LDA run on MgZn₃S₃Te (Amm2) finished: calculated E_g = 1.03 eV
PBE0@PBE run on tin monosulfide(010) surface (Pnma), 4.0 Å thin film finished: calculated E_g = 2.51 eV; vs lab value: bulk SnS (Pnma): band gap 1.01 eV (powder, diffuse reflectance spectroscopy)
HSE06 run on GeSb₂SeTe₃ (R3m), atomically thin sheet, 1 ML (remark: doubtful: the step to a band edge, which was taken from another method's bands, may not hold here) finished: calculated E_g = 0.45 eV
mBJ run on wurtz-kesterite Ag₂ZnSiS₄ finished: calculated E_g = 2.95 eV; vs lab value: optical gap 3.28 eV (at an unstated temperature, by diffuse reflectance spectroscopy)
r2SCAN run on RuP, (100) film, about 8 Å thick, with As for the outermost P finished: calculated E_g = 0.00 eV
PBE0@PBE run on BaPbMoWO8 (I-4) finished: calculated E_g = 5.66 eV
r2SCAN run on Fe₂Pd₃Pt₃ (Fmm2) finished: calculated E_g = 0.00 eV
HSE03 run on RuNiGeSi (Pm) (remark: doubtful: the step to a band edge, which was taken from another method's bands, may not hold here) finished: calculated E_g = 0.00 eV
PW91 run on GaAlS₃(010) surface (Cc), 6.4 Å thin film finished: calculated E_g = 2.16 eV
r2SCAN+rVV10 run on GeBiSbTe₄ (R3m), atomically thin sheet, 2-layer finished: calculated E_g = 0.60 eV; vs lab value: bulk GeBiSbTe4 (trigonal, R-3m): band gap 0.2 eV
HSE06@PBE run on orthorhombic perovskite magnesium metagermanate(100) surface, 7.7 Å thin film finished: calculated E_g = 3.67 eV; vs lab value: bulk MgGeO3 (Pbca): optical gap 5.68 eV (polycrystal, 295 K, diffuse reflectance)
PBE run on dicalcium nitride, (11-20)-oriented slab, about 9 Å thick, with barium in place of the outermost calcium finished: calculated E_g = 0.00 eV